PET-OMat-S (machine-learned potential) gives Li3NbS3Se (space group R3m) a C44 of 10.92 GPa, a ν (Hill average) of 0.248, a longitudinal wave velocity of the polycrystalline aggregate of 3.089 km s⁻¹, an aggregate shear-wave velocity VS of 1.787 km s⁻¹ and a Debye temperature from elastic constants of 192.1 K.
LDA predicts that tetragonal indium monobismuthide (InBi) (space group P4/nmm) has an average volume per atom of 29.1 Å3/atom. When InBi (P4/nmm) is measured, the volume is 29.88 Å³/atom (diffraction).
MACE-MPA-0 (machine-learned potential) gives tetragonal GaBP2 (space group P-4m2) (cell parameters taken from GaBAs2) a bulk modulus K of 54 GPa.
HSE06 gives triclinic Pd8Ni3Pt (space group P1) (uniaxial strain ε = -1.6% along [100]) a net spin moment of 0.53 μ_B/atom.
r²SCAN gives orthorhombic BaTiBi2 (space group Cmcm) an average volume per atom of 33.9 Å3/atom.
HSE06 predicts that tetragonal Ba3In2O6 (space group I4/mmm) (-2.4% (001) biaxial strain, out-of-plane dimension fixed) (remark: doubtful) has a reflectance (589 nm) of 11.34 %.
r²SCAN+D3(BJ) predicts that trigonal NbW3Se7Te (space group P3m1) (ε = +3% along [1-100], all other strain components zero) has a calculated energy band gap of 0.00 eV.
PBEsol gives Pt3Se (space group Cmcm) a density of 17.08 g/cc, a mean nearest-neighbor separation of 2.522 Å, a cell parameter a of 8.792 Å, a b lattice parameter of 5.311 Å, a c lattice constant of 5.533 Å and a mean distance d_avg of the 2 nearest atoms from the Pt site of 2.582 Å.